Simulation summary

## Ti2AlO5 (Cmcm), (001) surface, 19.3 Å film
r2SCAN+D3(BJ) results
surface energy per unit area: 1.9 J/m^2

## MoSSe (P3m1), Bi(Se) center (site 3 of 3), 1 in 12
HSE06+D3(BJ) results
remark: doubtful: the k-mesh, or the interpolation on it, may be too coarse
calculated maximum gap around the Fermi energy: 0.381 eV
total spin moment ms of the cell: 0.500 μ_B
largest atomic spin magnetic moment: 0.125 μ_B
lab value: MoSSe (Janus 1H monolayer, P3m1): optical gap = 1.75 eV (monolayer, 77 K, photoluminescence)

## K3BAs2 (C2/c), S(As) center, 1 in 8
DFT-HSE06 results
calculated maximum gap around the Fermi energy: 1.008 eV
calculated HOMO-LUMO energy gap ΔEHL: 0.728 eV
total spin moment ms of the cell: 1 μ_B
largest atomic spin magnetic moment: 0.206 μ_B

## FeCo2PtNi4 (P4mm), Ni(Co)⁰ center, 32-atom cell
DFT-r2SCAN results
electronic density of states near the Fermi level (within about 0.4 eV): 0.823 states/eV per atom
spin polarization P close to the Fermi level: -63.64 %
total spin moment ms of the cell: 39.01 μ_B
largest atomic spin magnetic moment: 3.105 μ_B

## MnPd2Au (P4/mmm)
DFT-r2SCAN results
electronic density of states near the Fermi level (within about 0.4 eV): 0.418 states/eV per atom
spin polarization P close to the Fermi level: -7.40 %
arithmetic mean of the Voigt and Reuss shear moduli: 58.44 GPa
VRH-averaged elastic modulus E: 155.9 GPa
elastic stiffness c11: 207.9 GPa
elastic stiffness c12: 114.4 GPa

## Ru2Rh3Pt4 (C2/m), (100) surface, 5.5 Å film
HSEsol results
electronic density of states near the Fermi level (within about 0.2 eV): 0.928 states/eV per atom

## AgCu3 (P4/mmm), neutral Cu vacancy (next to 12 Cu), 32-atom cell
SOGGA results
electronic density of states near the Fermi level (within about 0.4 eV): 0.291 states/eV per atom

## ordered GeS0.375Se0.5Te0.125 (Pm), V(Se)⁰ center (site 4 of 4), 32-atom cell
B3LYP results
calculated maximum gap around the Fermi energy: 1.191 eV
calculated HOMO-LUMO energy gap ΔEHL: 1.191 eV

## LaIrNi2 (R3m), Mn(Ir) center, 1 in 8
SOGGA results
electronic density of states near the Fermi level (within about 0.4 eV): 0.894 states/eV per atom
spin polarization P close to the Fermi level: -0.93 %
total spin moment ms of the cell: 2.877 μ_B
largest atomic spin magnetic moment: 2.985 μ_B

## ordered MoSSe0.5Te0.5 (Pm)
rVV10 results
conduction-band effective mass: 0.71 mₑ

## Ti6IrCo (I4/mmm)
DFT-r2SCAN results
V/N: 16 A^3/atom

## Ca2PbO4 (Fmmm)
B1WC results
calculated band gap Eg: 2.7 eV
lab value: Ca2PbO4 (orthorhombic, Pbam): band gap = 2.94 eV (powder)

## SnI2O6F2, P substituting for O (site 1 of 3) in a sheet, 1 in 18
WC results
remark: doubtful
electron affinity χ: 5.1 eV

## Zn7S5Te2 (Cm), S(i)⁰ center, 28-atom cell
DFT-r2SCAN results
calculated maximum gap around the Fermi energy: 1.518 eV
calculated HOMO-LUMO energy gap ΔEHL: 1.518 eV

## Mo3S5Te (Cm), free-standing 2D crystal, 2 layers
r2SCAN+D3(BJ) results
remark: doubtful
ionisation energy: 4.6 eV

## ordered Hf0.5Zr0.5TaSi (I4mm), (100) surface, 5.7 Å film
DFT-r2SCAN results
electronic density of states near the Fermi level (within about 0.2 eV): 1.036 states/eV per atom

## ordered Sn0.5Ge0.5Se0.5Te0.5 (R3m), (11-20) surface, 8.4 Å film
HSE06@PBE results
calculated lowest direct band-gap energy E_dir: 1.343 eV

## TiV3C2P2 (P3m1), (11-20) surface, 7.6 Å film
HSEsol results
calculated band gap Eg: 0.0 eV

## Nb3CrAl2C2 (P3m1), (11-20) surface, 7.6 Å film
DFT-HSE06 results
calculated band gap Eg: 0.0 eV

## Cu3Au-type TiPt3, Pd(Pt) center, 1 in 24
DFT-PBEsol results
electronic density of states near the Fermi level (within about 0.4 eV): 0.713 states/eV per atom

## Cd3Hg2ZnS6 (P3m1), P(S) center (next to 4 Cd), 1 in 18
r2SCAN+rVV10 results
remark: doubtful
total spin moment ms of the cell: 0.499 μ_B
largest atomic spin magnetic moment: 0.112 μ_B

## Fe5O8 (C2/m), (110) surface, 14.3 Å film
r2SCAN+rVV10 results
remark: doubtful: it includes the strain energy of another functional's geometry
surface energy per unit area: 1.1 J/m^2

## CaCu4P2 (R-3m)
DFT-HSE06 results
electronic density of states near the Fermi level (within about 0.4 eV): 0.110 states/eV per atom

## gamma2-Mn5Al8 (R3m), Mg substituting for Mn (next to 6 Al and 6 Mn), 1 in 10
DFT-HSE06 results
electronic density of states near the Fermi level (within about 0.4 eV): 0.375 states/eV per atom
spin polarization P close to the Fermi level: -24.56 %
largest atomic spin magnetic moment: 3.738 μ_B